- SnPtS2Se2, sheet: DFT-PBEsol cell length a 3.678 angstrom, lattice parameter b 6.356 angstrom, ⟨dNN⟩ 2.453 angstrom, separation of the outermost nuclei along the surface normal 2.858 angstrom
- ZrTi3O8 (C222), -2.4% uniaxial strain along [001]: DFT-PBE cell length a 5.503 angstrom, lattice parameter b 10.11 angstrom, c 5.325 angstrom, ρ_calc 4.067 g/cc, ⟨dNN⟩ 1.948 angstrom, shortest Ti–neighbor distance in the first coordination shell 1.921 angstrom
- Mn₃NiN (P4/mmm, tetragonal): DFT-PBEsol cell length a 3.692 angstrom, c 3.729 angstrom, ρ_calc 7.759 g/cc, ⟨dNN⟩ 2.003 angstrom, shortest N–neighbor distance in the first coordination shell 1.846 angstrom, distance from nitrogen to the furthest atom in its first coordination sphere 1.865 angstrom
- AlBN₂ (P6̄2m, hexagonal), at 1 gigapascals: rev-vdW-DF2 cell length a 4.890 angstrom, c 6.265 angstrom, ρ_calc 2.527 g/cc, ⟨dNN⟩ 1.555 angstrom, shortest Al–neighbor distance in the first coordination shell 1.744 angstrom, distance from aluminum to the furthest atom in its first coordination sphere 1.872 angstrom
- Pr3PdNi4Si (Imma): DFT-PBE cell length a 7.269 angstrom, lattice parameter b 12.53 angstrom, c 7.332 angstrom
- CdInAlO₄ (R3m, rhombohedral), at 10 gigapascals: DFT-PBE cell length a 3.282 angstrom, c 26.95 angstrom, ρ_calc 6.308 g/cc, ⟨dNN⟩ 1.979 angstrom, shortest Al–neighbor distance in the first coordination shell 1.828 angstrom, distance from aluminum to the furthest atom in its first coordination sphere 1.895 angstrom
- LaSc₂BiO₆ (R32, rhombohedral): DFT-PBE cell length a 5.785 angstrom, c 13.95 angstrom, ρ_calc 6.578 g/cc, ⟨dNN⟩ 2.153 angstrom
- GeSi₇C₈ (P3m1, trigonal): DFT-PBE cell length a 3.114 angstrom, c 20.39 angstrom, ρ_calc 3.543 g/cc, ⟨dNN⟩ 1.901 angstrom
- ScGe₂SbTe₅ (P3m1, trigonal), +0.75% biaxial strain parallel to (0001): rev-vdW-DF2 cell length a 4.246 angstrom, c 16.97 angstrom, ρ_calc 5.953 g/cc, ⟨dNN⟩ 2.938 angstrom, shortest Te–neighbor distance in the first coordination shell 2.892 angstrom, distance from tellurium to the furthest atom in its first coordination sphere 3.268 angstrom
- antiperovskite Ti₃InC: DFT-PBEsol cell length a 4.198 angstrom, ρ_calc 6.070 g/cc, ⟨dNN⟩ 2.273 angstrom; vs experimental value: a = 4.207 Å (perovskite, carbon content approximate)
- GaAlPSb (R3m), -1.5% biaxial strain in the (0001) plane: DFT-PBEsol cell length a 4.038 angstrom, c 20.35 angstrom, ρ_calc 4.326 g/cc, ⟨dNN⟩ 2.432 angstrom, shortest Ga–neighbor distance in the first coordination shell 2.437 angstrom, distance from gallium to the furthest atom in its first coordination sphere 2.632 angstrom
- wurtzite LiCl, uniaxial strain ∥ [0001]: +0.8%: DFT-PBE cell length a 3.913 angstrom, c 6.327 angstrom, ρ_calc 1.678 g/cc, ⟨dNN⟩ 2.386 angstrom, shortest Li–neighbor distance in the first coordination shell 2.386 angstrom, distance from lithium to the furthest atom in its first coordination sphere 2.397 angstrom; vs experimental value: LiCl (P63mc): a = 3.852, c = 6.118 Å (film, 223 K, powder X-ray diffraction); unstrained LiCl (rock salt, Fm-3m): density = 2.068 g/cm³ (295 K, X-ray density)
- CaCu5-type LaCo5 (P6/mmm), +1% uniaxial strain along [1-100]: DFT-PBEsol cell length a 4.976 angstrom, c 3.929 angstrom, ρ_calc 8.612 g/cc, ⟨dNN⟩ 2.497 angstrom, shortest Co–neighbor distance in the first coordination shell 2.419 angstrom, distance from cobalt to the furthest atom in its first coordination sphere 2.488 angstrom; vs experimental value: unstrained LaCo5 (CaCu5 type, P6/mmm): density = 7.983 g/cm³ (X-ray density); unstrained LaCo5 (P6/mmm): a = 5.108, c = 3.95 Å (degassed, hydrogen removed)
- Ge₄SSe₃ (Pm, monoclinic): rev-vdW-DF2 cell length a 4.371 angstrom, lattice parameter b 3.840 angstrom, c 10.88 angstrom, ρ_calc 5.088 g/cc, ⟨dNN⟩ 2.543 angstrom, β (conventional cell) 90.36 degrees
- Hf₃VSe₈, two-dimensional structure: DFT-PBEsol (remark: doubtful) cell length a 7.191 angstrom, ⟨dNN⟩ 2.571 angstrom, separation of the outermost nuclei along the surface normal 3.259 angstrom, shortest V–neighbor distance in the first coordination shell 2.523 angstrom, distance from vanadium to the furthest atom in its first coordination sphere 2.523 angstrom
- Sn₃Ge₃Si₄ (Imm2, orthorhombic): DFT-PBE cell length a 4.174 angstrom, lattice parameter b 4.175 angstrom, c 29.59 angstrom, ρ_calc 4.420 g/cc, ⟨dNN⟩ 2.514 angstrom, shortest Sn–neighbor distance in the first coordination shell 2.598 angstrom
- Cu₄ICl₃ (P4̄3m, cubic): DFT-r2SCAN cell length a 5.530 angstrom, ρ_calc 4.787 g/cc, ⟨dNN⟩ 2.371 angstrom
- MnSn2 (I4/mcm): DFT-PBEsol cell length a 6.506 angstrom, c 5.318 angstrom, ρ_calc 8.627 g/cc, ⟨dNN⟩ 2.734 angstrom; vs experimental value: a = 6.659, c = 5.447 Å (C16)
- Sr₃YVO₆ (C2/c, monoclinic): PBE+U cell length a 9.507 angstrom, lattice parameter b 9.899 angstrom, c 6.907 angstrom, β (conventional cell) 93.40 degrees
- NiCuAl2 (P4/mmm), -1% biaxial strain in the (001) plane: DFT-PBE cell length a 2.898 angstrom, c 6.001 angstrom, ρ_calc 5.805 g/cc, ⟨dNN⟩ 2.519 angstrom, shortest Ni–neighbor distance in the first coordination shell 2.499 angstrom, distance from nickel to the furthest atom in its first coordination sphere 2.499 angstrom
- CoAuCu₂Sn₄ (P3m1, trigonal): DFT-PBE cell length a 4.131 angstrom, c 10.64 angstrom, ρ_calc 9.063 g/cc, ⟨dNN⟩ 2.630 angstrom, shortest Co–neighbor distance in the first coordination shell 2.525 angstrom, distance from cobalt to the furthest atom in its first coordination sphere 2.704 angstrom
- MgAg2In (Fm-3m), -1.5% uniaxial strain along [111]: DFT-PBE cell length a 6.750 angstrom, ρ_calc 7.666 g/cc, ⟨dNN⟩ 2.885 angstrom, shortest Ag–neighbor distance in the first coordination shell 2.882 angstrom, distance from silver to the furthest atom in its first coordination sphere 2.936 angstrom, mean lateral strain ε_lat 0.312 %
- MgNb₂O₆ (P4₂/mnm, tetragonal), -1.5% biaxial strain parallel to (001): DFT-PBEsol cell length a 4.652 angstrom, c 9.245 angstrom, ρ_calc 5.081 g/cc, ⟨dNN⟩ 1.978 angstrom, shortest Nb–neighbor distance in the first coordination shell 1.966 angstrom, distance from niobium to the furthest atom in its first coordination sphere 1.987 angstrom; vs experimental value: unstrained MgNb2O6 (columbite, Pbcn): density = 5.04 g/cm³
- Hg₂Fe₂OF₆ (Fd3̄m, cubic): PBE+U cell length a 10.72 angstrom
- BaSrZr₂O₆ (Amm2, orthorhombic), uniaxial strain ∥ [001]: +1.2%: DFT-PBEsol cell length a 8.285 angstrom, lattice parameter b 5.848 angstrom, c 5.965 angstrom, ρ_calc 5.784 g/cc, ⟨dNN⟩ 2.197 angstrom, shortest Zr–neighbor distance in the first coordination shell 2.052 angstrom
- Mg₆SeTe₅ (Cmmm, orthorhombic), +0.8% biaxial strain parallel to (001): DFT-r2SCAN cell length a 5.919 angstrom, lattice parameter b 17.79 angstrom, c 5.845 angstrom, ρ_calc 4.656 g/cc, ⟨dNN⟩ 2.869 angstrom, shortest Te–neighbor distance in the first coordination shell 2.923 angstrom
- Te2MoO9 (Cmmm): DFT-PBE cell length a 7.319 angstrom, lattice parameter b 12.83 angstrom, c 3.823 angstrom, ρ_calc 4.581 g/cc, ⟨dNN⟩ 1.915 angstrom
- YBaCuFeO₅ (P4mm, tetragonal), -1% biaxial strain parallel to (001): DFT-PBE cell length a 3.856 angstrom, c 7.920 angstrom, ρ_calc 6.003 g/cc, ⟨dNN⟩ 2.070 angstrom, shortest Ba–neighbor distance in the first coordination shell 2.773 angstrom, distance from barium to the furthest atom in its first coordination sphere 2.946 angstrom; vs experimental value: unstrained YBaCuFeO5 (P4mm): a = 3.871, c = 7.663 Å (powder XRD)
- NaBa₃BiO₆ (R3̄c, rhombohedral): DFT (LDA) cell length a 10.29 angstrom, c 12.01 angstrom, ρ_calc 6.690 g/cc, ⟨dNN⟩ 2.284 angstrom, shortest Na–neighbor distance in the first coordination shell 2.457 angstrom, distance from sodium to the furthest atom in its first coordination sphere 2.457 angstrom
- AuIn (Cmmm, orthorhombic), at 3 gigapascals: DFT-PBE cell length a 5.289 angstrom, lattice parameter b 5.289 angstrom, c 2.932 angstrom, ρ_calc 12.62 g/cc, ⟨dNN⟩ 2.932 angstrom, shortest Au–neighbor distance in the first coordination shell 2.932 angstrom
- AgCu₄NiSn₂ (Pm, monoclinic), -0.8% biaxial strain parallel to (010): DFT-r2SCAN cell length a 4.792 angstrom, lattice parameter b 4.390 angstrom, c 5.496 angstrom, ρ_calc 9.453 g/cc, ⟨dNN⟩ 2.622 angstrom, shortest Sn–neighbor distance in the first coordination shell 2.627 angstrom
- Ho3Fe4Ga2Si2 (Immm): DFT-PBE cell length a 4.241 angstrom, lattice parameter b 6.533 angstrom, c 13.46 angstrom